{"compound": "AsFBr2", "space_group": "Cm", "system": "on the lattice of AsFCl2", "method": "rev-vdW-DF2", "calculated lowest direct bandgap [eV]": 2.743}
{"compound": "Mn₂Ge₄SeTe₅", "space_group": "No. 12", "method": "GGA-PBEsol", "remark": "not the ground state", "total magnetic moment per atom [μ_B/atom]": 0.81}
{"compound": "PdIr₄Hf₅", "space_group": "No. 123", "method": "DFT-LDA", "remark": "doubtful: it includes the strain energy of another functional's geometry", "enthalpy of formation [eV per atom]": -0.87}
{"compound": "FeCaOTe", "space_group": "No. 11", "system": "-1% equibiaxial strain in (001)", "method": "r²SCAN", "maximum first-shell bond length around calcium [Å]": 2.302, "(001) out-of-plane strain [%]": 0.298}
{"compound": "Co₃CeB₂", "space_group": "No. 191", "system": "+2% equibiaxial strain in (0001)", "expt.": "unstrained Co3CeB2 (P6/mmm): volume 11.23 Å³/atom (diffraction)", "method": "r²SCAN", "volume per atom [Å3/atom]": 11.0}
{"compound": "SrNi2O6", "space_group": "P-31m", "method": "GGA-PBEsol", "C44 [GPa]": 43.18, "maximum spin magnetic moment on a single atom [μ_B]": 0.304, "νH": 0.344, "polycrystalline longitudinal elastic wave velocity vl [km/s]": 5.909, "polycrystalline transverse sound velocity [km/s]": 2.885, "ΘD (elastic) [K]": 420.3}
{"compound": "InAs7O12", "space_group": "P1", "method": "rev-vdW-DF2", "calculated electronic band gap [eV]": 2.26}
{"compound": "SrAu2SnSe4", "space_group": "I222", "system": "at 8 GPa", "method": "r²SCAN", "volume per atom [Å3/atom]": 23.9}
{"compound": "MoTaN", "space_group": "No. 129", "system": "[001] axis strained uniaxially by +2%", "method": "r²SCAN", "density of states within about 0.2 eV of the Fermi energy [states/eV per atom]": 0.250, "strain energy per atom [meV/atom]": 6.126, "uniaxial stress σ (positive in tension) [GPa]": 8.054}
{"compound": "Ga₄CuPd₃La₂", "space_group": "No. 115", "method": "GGA-PBEsol", "volume per atom [Å3/atom]": 18.9}
{"compound": "CoCuAl", "space_group": "I4mm", "system": "-0.75% uniaxial strain along [100]", "method": "LAK", "density of states within about 0.2 eV of the Fermi energy [states/eV per atom]": 0.444, "average band velocity magnitude at EF [10⁵ m/s]": 4.314}
{"compound": "Al₅PAs₄", "space_group": "No. 44", "system": "at the lattice parameters of Ga₅PAs₄", "method": "LAK", "calculated lowest direct bandgap [eV]": 2.129}